## Ag2HgGeSSe3 (Cm), (001) in-plane biaxial strain of +1%, no out-of-plane cell relaxation
HLE16 results
computed band gap: 0.68 eV

## RbKTl2Cu4Te4 (C2/m)
r²SCAN results
energy of formation: -0.45 eV per atom

## HgCd4STe4 (R3m)
PET-MAD-S 1.6 (machine-learned potential) results
shear modulus (Hill average): 12.61 GPa
Young's modulus (Hill average): 34.30 GPa
elastic constant C11: 61.46 GPa
elastic constant C12: 30.89 GPa
elastic constant C13: 28.25 GPa
elastic constant C33: 69.10 GPa

## Zn4STe3 (R3m)
PET-OMat-S (machine-learned potential) results
energy of formation: -0.51 eV per atom

## In2AlGaAs2Sb2 (Pm)
PBEsol results
lowest optical phonon at the zone centre (negative if imaginary): 40.40 cm⁻¹

## Ti2MoAlN2 (Imm2), at p = 8 GPa
PET-MAD-S 1.6 (machine-learned potential) results
lowest optical phonon at the zone centre (negative if imaginary): 187.1 cm⁻¹

## LaAgCdAs2 (P3m1)
LDA results
computed band gap: 0.22 eV

## PbHg3Te4 (P-43m)
PET-MAD-S 1.6 (machine-learned potential) results
volume: 38.5 Å³ per atom

## HfTi2C3 (P3m1)
GLLB-SC results
mean electron mass: 0.55 electron masses

## MgGaAlSeSTe2 (P1), +1% biaxial strain parallel to (010)
GW (G0W0 from r2SCAN) results
computed band gap: 3.15 eV

## Sn2GePb5 (R3m)
PBEsol results
elastic constant C33: 58.46 GPa
elastic constant C44: 11.41 GPa
Poisson's ratio (Hill average): 0.346
longitudinal speed of sound in a polycrystal: 2.593 km/s
transverse speed of sound in a polycrystal: 1.258 km/s
elastic Debye temperature: 126.1 K

## Ga2Al2P3Sb (R3m)
r2SCANh results
volume: 22.3 Å³ per atom

## SrAgZn2Ga (Imm2)
WC results
density of states within about 0.2 eV of the Fermi level: 0.498 states/eV per atom

## ScAgSe2 (P-421m)
PBEsol results
lowest optical phonon at the zone centre (negative if imaginary): 48.55 cm⁻¹

## TeAsCl (P6_3mc), -2.4% uniaxial deformation along [1-100]
rVV10 results
volume: 27.4 Å³ per atom

## chalcopyrite AGS
HSE06 results
remark: without LO-TO splitting
top optical phonon: 361 cm⁻¹
measured: highest zone-centre phonon 368.3 cm⁻¹ (E(TO) mode)